Calculated properties

We ran r²SCAN+rVV10 on InSiTe3 [P-31m, no. 162] and found that its mean atomic volume is 31.3 Å³ per atom.
When Mn4Fe3 [P1, no. 1] is calculated with r2SCAN meta-GGA, the mean atomic volume is 13.1 Å³ per atom.
When Mg2Al2S5 [P-3m1, no. 164] is calculated with r²SCAN+rVV10, the mean atomic volume is 19.9 Å³ per atom.
When YSb3Te6 [P2_1/m, no. 11] is calculated with HSE06 hybrid DFT, the theoretical smallest direct gap is 0.77 eV and the theoretical energy gap including spin-orbit interaction is 0.54 eV.
We ran HSE06 hybrid DFT on ZnBe3Te4 [I-42m, no. 121] and found that its theoretical smallest direct gap is 2.72 eV.
We ran r2SCAN meta-GGA on eitelite Na2Mg(CO3)2 and found that its mean atomic volume is 10.4 Å³ per atom. When it is measured, the volume is 10.54 Å³/atom (diffraction).
When Sr2Sb2O7 [Imma] is calculated with r2SCAN meta-GGA, the mean atomic volume is 13.6 Å³ per atom.
We ran r2SCAN meta-GGA on LiFeAlH6 [R3, no. 146] and found that its net spin moment is 0.00 μ_B/atom.
We ran r2SCAN meta-GGA on BaCuScS3 [Cmcm, no. 63] and found that its reaction energy for loss of solid sulfur is 1.52 eV per S atom and its relative mass loss Δm/m0 for the first S removal step is 4.7 %.
We ran r2SCAN meta-GGA on PbCdF6 [R-3, no. 148] and found that its net spin moment is 0.00 μ_B/atom.
We ran r2SCAN meta-GGA on a (331)-oriented surface of pyrochlore Gd2Mo2O7 and found that its surface energy is 1.36 J m⁻².
When rutile TiO2 [P42/mnm] is calculated with r²SCAN+U+rVV10, the shear elastic modulus is 119 GPa and the E is 307 GPa. Experimentally, it has a shear modulus of 115 GPa (rutile, isotropic average) and a Young's modulus of 282 GPa (rutile, polycrystal, 298 K).
When Cr2C [Pbcn] (no spin) is calculated with r2SCAN meta-GGA, the mean atomic volume is 9.7 Å³ per atom.
When Co3Si [P6_3/mmc, no. 194] is calculated with r2SCAN meta-GGA, the incompressibility is 217 GPa.
We ran Boltzmann equation in PET-OMat, on a structure that the potential relaxed and DFT didn't on YMnO3 (YMO) [P6_3cm, no. 185] (temperature: 300) (remark: without scattering by spins) and found that its average phonon thermal conductivity at 300 K from Boltzmann transport with an ML potential is 9.95 W/m-K, its κL along the highest-κL direction (BTE, MLIP, 300 K) is 12.00 W/m-K, its lattice thermal conductivity along the least conductive direction at 300 K (BTE, machine-learned potential) is 8.92 W/m-K, its max-to-min anisotropy ratio of the phonon thermal conductivity at 300 K from BTE calculations with a machine-learned force field is 1.35, its isotropic average of κl at 300 K in the absence of isotopic disorder (MLFF-based Boltzmann transport calculation) is 10.00 W/m-K and its a-axis lattice thermal conductivity at 300 K (BTE, machine-learned potential) is 8.92 W/m-K.
We ran r2SCAN meta-GGA on Ca2RhCu3 [R-3m] and found that its ΔEf is -0.26 eV/atom.
When NaYO2 (sodium yttrium oxide) [R-3m, no. 166] is calculated with r2SCAN meta-GGA, the theoretical density is 4.34 g/cm³, the formation energy ΔEcp relative to the most competing phases is 10 meV per atom and the cohesion energy is 5.76 eV/atom.
We ran r2SCAN meta-GGA on the (01-1) surface of Li2BiTe3 [P-1] and found that its IP is 4.91 eV.
When CuMnGaSe3 [I-42d, no. 122] is calculated with r²SCAN+rVV10, the mean atomic volume is 22.4 Å³ per atom.
We ran r2SCAN meta-GGA on a (21-30)-oriented surface of TbMg2 [P6_3/mmc, no. 194] and found that its surface energy is 1.01 J m⁻².
We ran r2SCAN meta-GGA on the (111) surface of antifluorite Rb2O [Fm-3m] and found that its surface energy is 0.20 J m⁻².
We ran r²SCAN+DMFT at 600 K with a fixed double counting, paramagnetic on V4Mo3Al [R3m] (double counting: fixed, bands: r2scan, kelvin: 600) and found that its gap in the paramagnetic DMFT spectral function is 0.0 eV, its DMFT mass enhancement is 1.20, its DMFT Sommerfeld coefficient per mole of formula units is 19.2 mJ/(mol K²), its largest long-lived local moment along one axis in paramagnetic DMFT is 0.30 μ_B and its largest instantaneous local magnetic moment along one axis from DMFT is 1.90 μ_B.
We ran r2SCAN meta-GGA on Ba2Mg3H10 [C2/m, no. 12] and found that its ΔEf is -0.47 eV/atom.
We ran HSE06 hybrid DFT on Cu2ZnSiS4 [Pmn21] and found that its theoretical smallest direct gap is 2.72 eV. When it is measured, the smallest direct gap is 3.48 eV (wurtz-stannite, single crystal, E parallel to c, extrapolated to 0 K, piezoreflectance).
When scheelite-type BaMoO4 [I41/a] (gap: HSE06, wavelength: 589, thickness: 500) is calculated with r²SCAN+U with independent particles and HSE06's gap, at 589 nm, the real part of the refractive index at 589 nm (provided the direct gap exceeds the photon energy) is 1.98 and the birefringence at 589 nm (if below the direct band gap) is 0.032.
When Pb9TiO11 [P4] is calculated with r²SCAN+rVV10, the shear elastic modulus is 20 GPa and the E is 49 GPa.
When Mg5Se4S [R-3m] is calculated with r²SCAN+rVV10, the shear elastic modulus is 50 GPa and the E is 121 GPa.
We ran r2SCAN meta-GGA on a (100)-oriented surface of half-Heusler yttrium platinum antimonide (remark: may be polar) and found that its surface energy is 1.27 J m⁻².
We ran r²SCAN+U on ordered Hf0.5Ti0.5O2 [P2/c, no. 13] and found that its ΔEf is -3.58 eV/atom. In experiments on Hf0.5Ti0.5O2 (orthorhombic alpha-PbO2 type, disordered, Pbcn), the formation enthalpy is -3.513 eV/atom (powder, 298 K, oxide-melt solution calorimetry with tabulated oxide enthalpies).
When In2GeTe4 [I-4, no. 82] is calculated with the RPA on a reaction (on r²SCAN's orbitals), the RPA-computed energy cost of separating out solid Te is -0.69 eV per Te atom.
We ran derived from DFT (r²SCAN) on Os2Sn3 [P-4c2] and found that its r²SCAN bandgap before the G₀W₀ correction is 0.32 eV.
We ran AFQMC on the volume (against r²SCAN) on chalcopyrite copper aluminum sulfide and found that its ΔV/V (AFQMC − DFT) is 0.7 %.